formula & symmetry & system & functional & remark & net spin moment [Bohr magnetons per atom] & measured \\
\hline
FeNiPt2 & P4/mmm & +2% strain applied along the [001] axis & MS2 & - & 1.24 & - \\
Ba2O7SrV2 & I4/mmm & - & DFT-r2SCAN & - & 0.00 & - \\
AlBiFe2O6 & R3 & +3% strain applied along the [0001] axis & RPBE & - & 0.00 & - \\
Cr4Fe5Ge4La & I4/mcm & - & DFT-PBE & - & 0.43 & - \\
B2 HgMn & - & (111)-plane biaxial strain: +1.5% & DFT-PBE & - & 0.00 & - \\
Mn3Te3Tl & P63/m & - & DFT (LDA) & - & 0.44 & - \\
MnRbSn4 & Pnma & - & DFT-PBE & - & 0.53 & - \\
B2 CoFe & Pm-3m & at 7.5 GPa & DFT-PBE & - & 2.22 & CoFe (Pm-3m) at ambient pressure: saturation moment per atom = 2.42 μB (ordered alloy) \\
Co2RuSi & Fm-3m & on the lattice of Co2FeSi & DFT-PBE & - & 0.92 & - \\
Co4Fe2InPb & R-3m & - & DFT (LDA) & - & 1.39 & - \\
Fe5Pt2Ru & Cmmm & - & DFT-r2SCAN & - & 2.10 & - \\
Co2HfWO8 & Amm2 & - & r2SCAN+rVV10 & not the ground state & 0.67 & - \\
L10 FeNi & - & - & DFT (LDA) & - & 1.46 & Fe0.5Ni0.5 (alloy, Fm-3m): saturation moment per atom = 1.56 μB (single crystal, 300 K, disordered, volume magnetization) \\
Mn2FeCo & P4/mmm & -1% uniaxial strain along [001] & DFT-PBEsol & - & 1.74 & - \\
Cs2F9Ni2Rb & P63/mmc & - & PBE+U & - & 0.43 & - \\
BiO6Pb2V & P4/mmm & - & DFT-r2SCAN & not the ground state & 0.10 & - \\
Fe4O8Si & P-1 & - & DFT-r2SCAN & - & 0.00 & - \\
GePbRu4 & P-6 & - & DFT-PBEsol & - & 0.06 & - \\
cubic perovskite F3KNi & Pm-3m & -1.2% strain applied along the [110] axis & DFT-PBE & - & 0.00 & - \\
EuO & Fm-3m & +0.5% uniaxial strain along [111] & DFT-PBE & - & 3.47 & unstrained EuO (NaCl type, Fm-3m): saturation moment per atom = 3.5 μB (0 K) \\
Co3Cu3Sn2 & Amm2 & (001)-plane biaxial strain: -4.5% & DFT-PBEsol & - & 0.30 & - \\
FeO4Sb & Cmmm & -1.2% strain applied along the [010] axis & DFT-PBEsol & - & 0.00 & - \\
CoCr2O4 & F-43m & on the lattice of CoGa2O4 & DFT-PBEsol & - & 0.84 & unstrained CoCr2O4 (normal cubic spinel, Fd-3m): saturation moment per atom = 0.01143 μB (single crystal, magnetometry) \\
CrNa3Ni3O8 & R-3m & - & DFT-r2SCAN & - & 0.33 & - \\
kalininite (Cr2S4Zn) & - & -1.5% strain applied along the [001] axis & DFT-PBE & - & 0.86 & unstrained Cr2S4Zn (Fd-3m): saturation moment per atom = 0.8571 μB (single crystal, in a saturating field, 1.5 K, pulsed-field magnetisation) \\
CoI2 & P-3m1 & at 2 GPa & rev-vdW-DF2 & - & 0.33 & - \\
AsBaCo2O8P & R3 & (0001)-plane biaxial strain: -2% & DFT (LDA) & - & 0.46 & - \\
Ir4ScSm & F-43m & - & DFT-PBEsol & - & 0.86 & - \\
CoF6MgRb & Imma & - & PBE+U & - & 0.00 & - \\
hexagonal MnTe & - & (0001)-plane biaxial strain: -3%, cell clamped out of plane & DFT (LDA) & - & 0.00 & - \\
GdOBr & P4/nmm & - & LAK & - & 2.33 & - \\
V3InGa2 & Pbcm & - & DFT-PBE & - & 0.09 & - \\